First-principles data

We ran r2SCAN on CuZn2Pt in No. 65 and found that its volume is 13.5 Å³/atom.
We ran AM05 on Zn2Cd2MgO5 in No. 160 (biaxial ε∥ = -1%, (10-10) plane) and found that its calculated smallest direct gap is 0.344 eV.
When barium orthogermanate in No. 40 is calculated with LDA (remark: doubtful), the hole mass (harmonic mean over directions) is 2.521 m_e.
When Al2B4N5As in R3 is calculated with LDA, the formation energy is -0.98 eV/atom.
When MgBaGe in No. 216 is calculated with HSE06, the calculated band gap is 0.45 eV.
We ran SG4 on IrAuO2 in No. 194 and found that its electron effective mass is 0.61 m_e.
We ran HSE06 on LiCuGa2Se2S2 in C2 (-2.4% biaxial strain in the (010) plane) and found that its calculated band gap is 2.52 eV.
When SnSi3Ge2N8 in No. 6 is calculated with PBEsol, the bulk modulus is 154 GPa.
When La2OS2 in No. 72 is calculated with PBEsol, the volume is 21.7 Å³/atom.
When BiSbSe2Te in No. 11 (external pressure of 1 GPa) is calculated with rVV10 (remark: without LO-TO splitting), the highest zone-center phonon is 173 cm-1. When BiSbSe2Te (alloy, R-3m) at ambient pressure is measured, the highest zone-centre phonon is 186.6 cm⁻¹ (5 K, Raman).
When Ba5Se4Te in No. 87 is calculated with HSE06, the elastic Debye temperature is 204.5 K.
When SrBaKRbI6 in No. 146 is calculated with r2SCAN, the lattice constant a is 8.877 Å, the lattice constant c is 22.81 Å, the density is 3.555 g/cm³ and the mean distance to the nearest neighbour is 3.369 Å.
We ran r²SCAN+D3(BJ)-ATM on AgCaBaNaBr6 in No. 146 and found that its electron effective mass is 0.40 m_e.
We ran PBEsol on AgYBaSSe2 in No. 63 and found that its static dielectric constant is 16.3.
When ZnPtHf4 in No. 123 is calculated with PET-MAD-S 1.6 (machine-learned potential), the formation energy is -0.50 eV/atom.
When Mo3C2 in R-3c is calculated with PBEsol (remark: doubtful), the resistivity at 300 K is 66.8 μΩ cm. When Mo3C2 (phase not stated) is measured, the resistivity is 49 μΩ cm (298 K).
We ran PET-OMat-S (machine-learned potential) on MoNiGe in Imma and found that its formation energy is -0.10 eV/atom.
When PtSrBaCl in No. 11 is calculated with r2SCAN, the density is 6.122 g/cm³, the mean distance to the nearest neighbour is 3.133 Å, the lattice constant a is 6.268 Å, the lattice constant b is 4.522 Å, the lattice constant c is 8.840 Å and the β of the conventional cell is 99.53 °.
We ran r2SCAN on SnSi3O8 in No. 47 and found that its transverse speed of sound in a polycrystal is 5.715 km/s and its elastic Debye temperature is 910.9 K.
When Rb2HfCl6 in P-3m1 is calculated with LDA (remark: doubtful), the hole mass (harmonic mean over directions) is 1.696 m_e.
When Ga2In3P4As in No. 44 (biaxial ε∥ = -1.5%, (001) plane) is calculated with PBEsol, the volume is 23.3 Å³/atom.
When TiLaO in No. 129 is calculated with BLYP (remark: doubtful), the volume is 18.8 Å³/atom.
When GaZnYLa in No. 44 is calculated with HISS+SOC, the density of states within about 0.4 eV of the Fermi level is 0.546 states/eV per atom.
We ran PBEsol on AlGaAg2S4 in No. 82 and found that its elastic Debye temperature is 269.4 K.